{"formula": "orthorhombic AgCd2GaS4", "sg": "Pmn21, orthorhombic", "xc": "HSE06", "calculated band gap [eV]": 2.25, "lab value": "optical gap = 2.15 eV (orthorhombic, 300 K)"}
{"formula": "monoclinic double perovskite Sr2MnTeO6", "xc": "r²SCAN+U", "ΔH_f [eV/atom]": -2.42}
{"formula": "orthorhombic Sr2CuZn3", "sg": "Imm2, orthorhombic", "xc": "r2SCAN", "density [g/cc]": 4.92, "E_coh per atom [eV/atom]": 2.17, "electronic DOS g(E_F) [per eV per atom]": 0.637}
{"formula": "rhombohedral Cs2AgAlF6", "sg": "R-3m, rhombohedral", "xc": "r2SCAN", "modulus of rigidity [GPa]": 11, "tensile modulus [GPa]": 30}
{"formula": "Fe7Ni3", "sg": "C2/m", "xc": "PBEsol+DMFT at 600 K with a fixed double counting, paramagnetic", "paramagnetic DMFT band gap [eV]": 0.0, "largest single-axis instantaneous local moment from dynamical mean-field theory [μB]": 2.57, "largest long-lived local moment along one axis in paramagnetic DMFT [μB]": 2.22}
{"formula": "Cu9(PO4)8", "sg": "P-1", "xc": "r²SCAN+U", "remark": "not an altermagnet", "spin polarisation of the current along its most favourable direction [%]": 0.00, "largest altermagnetic band splitting [eV]": 0.00, "avg. altermagnetic splitting ΔE_avg [eV]": 0.000}
{"formula": "orthorhombic distrontium silicide", "sg": "Pnma, orthorhombic", "xc": "r²SCAN+rVV10", "modulus of rigidity [GPa]": 19, "tensile modulus [GPa]": 48}
{"formula": "cubic Ni2TaGa", "sg": "Fm-3m, cubic", "xc": "r2SCAN", "density [g/cc]": 11.77, "formation energy with respect to competing phases [meV/atom]": 37, "E_coh per atom [eV/atom]": 5.39, "electronic DOS g(E_F) [per eV per atom]": 0.48}
{"formula": "monoclinic La3Mn2S6Br", "sg": "P21, monoclinic", "xc": "r2SCAN", "magnetic moment [μ_B/atom]": 0.00}
{"formula": "tetragonal ZnSeO4 (zinc selenate)", "sg": "I-4, tetragonal", "xc": "r2SCAN", "ΔH_f [eV/atom]": -1.01, "lab value": "ZnSeO4 (phase not stated): formation enthalpy = -674 kJ/mol"}
{"formula": "full-Heusler Ni2MnGe", "xc": "r2SCAN", "maximum on-site magnetic moment [μB]": 3.68, "saturation magnetic polarisation J_s [T]": 1.06, "absolute value of the spin polarization at E_F [%]": 21, "energy of the lowest non-ferromagnetic order relative to the ferromagnetic state [meV per magnetic atom]": 83}
{"formula": "orthorhombic Cs2HgSe2", "sg": "Pbam, orthorhombic", "xc": "HSE06", "calculated band gap [eV]": 2.85, "lab value": "optical gap = 3.0 eV (at an unstated temperature, by diffuse reflectance, on a powder)"}